Task: estimate the HSE result for NbVO4 (C2/m) (temperature: 300) (remark: without scattering by spins).
Answer: largest eigenvalue of the κ$_{l}$ tensor at 300 K (HSE06 + BTE) 13.48 W m-1 K-1, HSE06-BTE average κ$_{lat}$ at 300 K with no isotope scattering 9.88 W m-1 K-1, HSE06 lattice thermal conductivity in the a direction at 300 K from the phonon BTE 7.38 W m-1 K-1, κ$_{L}$ along b at 300 K (BTE, HSE06) 13.48 W m-1 K-1 and c-axis κ$_{l}$ at T = 300 K obtained by solving the BTE at the HSE06 level 8.73 W m-1 K-1

Task: estimate the r²SCAN result for the tetragonal Tm$_{2}$MgGe$_{2}$ (210) surface (#127).
Answer: work function 4.1 eV

Task: estimate the r2SCAN, from the optical spectrum result for HoRh3Si7 (R-3c).
Answer: free-carrier plasma frequency ω$_{p}$ 1.68 eV

Task: estimate the r2SCAN with the gap of G₀W₀@r2SCAN, with independent particles result for wolframite InTaO4 (P2/c) (gap: G0W0, wavelength: 532, pitch: 239, height: 266).
Answer: refractive index n of the film at 532 nm 2.07 and extinction coefficient k of the film at 532 nm 0.00

Task: estimate the r²SCAN result for triclinic Ba$_{3}$Al$_{3}$N$_{5}$ (#2).
Answer: V/N 16 Å³/atom

Q: What does r2SCAN+DMFT at 600 K with a fixed double counting give for hexagonal Hf$_{2}$TaMn$_{3}$ (#194) (double counting: fixed, bands: r2scan, kelvin: 600)?
A: The resistivity change with the assumed scattering rate scaled by 0.1 is 60 %.

Q: What does r²SCAN give for B-type samaria?
A: The rigidity modulus is 60 GPa and the Young's modulus is 158 GPa.
Measurements on it find a shear modulus of 54.8 GPa (polycrystal, room-temperature moduli extrapolated linearly to zero porosity) and a Young's modulus of 150 GPa (polycrystal, fit of published measurements to zero porosity and 0 degC).

Q: What does Boltzmann equation in r2SCAN+U give for orthorhombic InMoO$_{4}$ (#65)?
A: The coherence fraction κ$_{C}$/κ$_{L}$ at 300 K (r2SCAN+U, BTE) is 2.35 % and the r2SCAN+U BTE mode-averaged phonon linewidth normalized by frequency at 300 K is 2.32 %.